First-principles data

* cubic Lu$_{2}$O$_{3}$: AM05 K$_{0}$ 154 GPa; vs experimental value: bulk modulus 161 GPa (powder, sonic resonance)
* K2Mg(CO3)2 (space group R-3m): r2SCAN, Reuss's bound, as under hydrostatic pressure K$_{0}$ 55 GPa; vs experimental value: bulk modulus 57 GPa (single crystal, synchrotron single-crystal XRD in a diamond-anvil cell)
* MnSiO$_{3}$ clinopyroxene: r2SCAN+rVV10, Reuss's bound, as under hydrostatic pressure K$_{0}$ 77 GPa; vs experimental value: bulk modulus 102 GPa (clinopyroxene P21/c)
* pyrochlore Yb$_{2}$Ti$_{2}$O$_{7}$: r2SCAN meta-GGA K$_{0}$ 203 GPa; vs experimental value: bulk modulus 219 GPa (high-pressure X-ray diffraction)
* CoS$_{2}$ (space group Pa$\bar{3}$, #205): HSE06+D3, Reuss's bound, as under hydrostatic pressure (remark: near a switch in D3) K$_{0}$ 95 GPa; vs experimental value: bulk modulus 118.3 GPa (cattierite, single crystal, isothermal, linear P-V fit to 3.6 GPa, static compression)
* BaMn$_{2}$P$_{2}$ (space group I4/mmm, #139): DFT-LDA K$_{0}$ 100 GPa
* FeSiO$_{3}$ (space group Pbca, #61): r2SCAN+rVV10, Reuss's bound, as under hydrostatic pressure K$_{0}$ 98 GPa; vs experimental value: bulk modulus 101 GPa (ferrosilite, 298 K, adiabatic, Voigt-Reuss-Hill average)
* rock-salt YbTe: RPBE K$_{0}$ 32 GPa; vs experimental value: bulk modulus 46 GPa (298 K)
* zircon-type BiVO$_{4}$: rVV10 K$_{0}$ 116 GPa; vs experimental value: BiVO4 (C2/c): bulk modulus 150 GPa
* hexagonal La2O3 (space group P-3m1): r2SCAN0, Reuss's bound, as under hydrostatic pressure K$_{0}$ 121 GPa; vs experimental value: bulk modulus 113 GPa (A-type hexagonal)
* Ni$_{3}$P (space group I$\bar{4}$, #82): r2SCAN+rVV10 K$_{0}$ 229 GPa; vs experimental value: bulk modulus 195 GPa (schreibersite, 298 K, isothermal, 3rd-order Birch-Murnaghan fit, powder and single-crystal data combined, synchrotron XRD compression)
* otavite (CdCO3) (space group R-3c): PET-OMAD, Reuss's bound at 300 K, on a structure that the potential relaxed and DFT didn't K$_{0}$ 92 GPa; vs experimental value: bulk modulus 97 GPa (calcite structure, powder, 300 K, high-pressure energy-dispersive XRD)
* GdAlO$_{3}$ perovskite: rVV10 K$_{0}$ 185 GPa; vs experimental value: bulk modulus 203 GPa (perovskite, isotropic aggregate)
* baryte (BaSO$_{4}$): r2SCANh K$_{0}$ 59 GPa; vs experimental value: bulk modulus 54.5 GPa (barite)
* rock-salt SrSe (space group Fm$\bar{3}$m, #225): DFT (PBE) K$_{0}$ 41 GPa; vs experimental value: bulk modulus 43 GPa (rock-salt)
* hexagonal TaB$_{2}$: optB86b-vdW K$_{0}$ 308 GPa; vs experimental value: bulk modulus 336.3 GPa (AlB2-type hexagonal, powder, equation of state from high-pressure X-ray diffraction)